orthorhombic YCrFeCoC (Pmmm, #47), -4.5% biaxial strain in the (001) plane; r²SCAN; net magnetic moment 0.76 μB/atom
monoclinic magnesium lanthanum iron oxide (MgLa2FeO6) (C2/m, #12), at 6 GPa; HSE; net magnetic moment 0.20 μB/atom
CrBrI2 (Ama2); optPBE-vdW (remark: not the ground state); net magnetic moment 0.75 μB/atom
monoclinic Fe2P2O7 (P21/c, #14); r²SCAN0; net magnetic moment 0.73 μB/atom
trigonal TiVS2Se2 (P-3m1, #164), on the lattice of HfVS2Se2; HSE; net magnetic moment 0.17 μB/atom
monoclinic silver manganese titanium selenide (AgMnTiSe4) (C2/m, #12), on the lattice of AgMnTiS4; HSE; net magnetic moment 0.00 μB/atom
hexagonal manganese palladium phosphide (MnPdP) (P-62m, #189), spins 120° order; HSE12s; net magnetic moment 0.00 μB/atom
monoclinic intermetallic Fe2Ir4Ni3 (C2/m, #12); GGA-PBEsol (remark: not the ground state); net magnetic moment 0.53 μB/atom
orthorhombic cerium iron germanide (Ce2FeGe4) (Amm2, #38), +2% uniaxial strain along [100]; GGA-PBEsol; net magnetic moment 0.13 μB/atom
cubic intermetallic MoCo4Pt (F-43m, #216); LDA; net magnetic moment 0.41 μB/atom
Cd2CuC10N4O8H14Cl4 (P-1); HSE; net magnetic moment 0.02 μB/atom
Cr4Al11 (P-1), at 12 GPa; r²SCAN (remark: doubtful: the cells may differ in a second way, such as a distortion that only some of them made, so their differences needn't come from the stated change); net magnetic moment 0.07 μB/atom
full-Heusler Co2FeGa; HSE; net magnetic moment 1.46 μB/atom; vs observed: saturation moment per atom = 1.3 μB (low temperature compared to Tc, SQUID magnetometry)
SrMnPtAs2 (F222); r²SCAN; net magnetic moment 0.00 μB/atom
cubic ordered Co2FeSi0.75Ge0.25 (Pm-3m, #221); GGA-PBEsol; net magnetic moment 1.30 μB/atom
orthorhombic SrCuO2, +2% uniaxial strain along [010], other dimensions held; r²SCAN+rVV10; net magnetic moment 0.25 μB/atom
cubic intermetallic Fe2MnPd (Fm-3m, #225), at 5 GPa; GGA-PBEsol (remark: doubtful); net magnetic moment 1.93 μB/atom
tetragonal intermetallic MnPtCu2 (P4/mmm, #123), at 2.5 GPa; HSE; net magnetic moment 1.19 μB/atom
BaFeGeO6 (P312); r²SCAN; net magnetic moment 0.22 μB/atom
cubic strontium chromium fluoride (SrCrF6) (Fm-3m, #225); r²SCAN; net magnetic moment 0.25 μB/atom
VCo (Pm-3m), -1.5% uniaxial strain along [111]; WC; net magnetic moment 0.91 μB/atom
FeCo3Ge (Cmcm), at 6 GPa; LDA; net magnetic moment 1.26 μB/atom
monoclinic manganese phosphide (Mn4P3) (C2/m, #12); r²SCAN; net magnetic moment 1.58 μB/atom
NpB6 (P4/mmm); HSE; net magnetic moment 0.00 μB/atom
tetragonal intermetallic Fe6GaTl (P4/mmm, #123), +1.5% biaxial strain in the (001) plane; r²SCAN; net magnetic moment 1.93 μB/atom
tetragonal cobalt platinum nickel germanide (CoPtNi2Ge2) (P4mm, #99), on the lattice of PdPtNi2Ge2; r²SCAN; net magnetic moment 0.16 μB/atom
HoSI (Pmmn); rev-vdW-DF2; net magnetic moment 1.33 μB/atom
rhombohedral manganese chloride (MnCl3) (R-3, #148); TPSS; net magnetic moment 1.00 μB/atom
orthorhombic intermetallic Pd6CoAl2 (Fmmm, #69), +2% biaxial strain in the (001) plane, other dimensions held; GGA-PBEsol; net magnetic moment 0.25 μB/atom
monoclinic H4FeO2Cl2 (C2/m, #12), +3% uniaxial strain along [001], other dimensions held; vdW-DF-cx; net magnetic moment 0.44 μB/atom; vs observed: unstrained H4FeO2Cl2 (C2/m): saturation moment per atom = 0.4722 μB (in a saturating field, 4 K, static-field magnetization)
tetragonal iron cobalt aluminum carbide (Fe2CoAlC) (P4/mmm, #123), at 1.5 GPa; rev-vdW-DF2+SOC; net magnetic moment 0.26 μB/atom
tetragonal intermetallic MnFePd2 (I4/mmm, #139); HSE (remark: not the ground state); net magnetic moment 2.11 μB/atom